Calculated properties

We ran PBE+D3(BJ) on TaS2 (R-3m) and found that its average DOS within approximately ±0.2 eV of the Fermi level is 0.471 states/eV per atom, its mean carrier speed at the Fermi energy is 5.488 10⁵ m/s, its ħω_p (directional average) is 4.756 eV, its ħω_p,ab is 5.695 eV, its ωp ∥ c is 1.732 eV and its direction-averaged ρλ is 13.49 10⁻¹⁶ Ω m². Measurements on TaS2 (P63/mmc) find a plasma energy of 2.98 eV (single crystal, in the basal plane, in-plane reflectivity).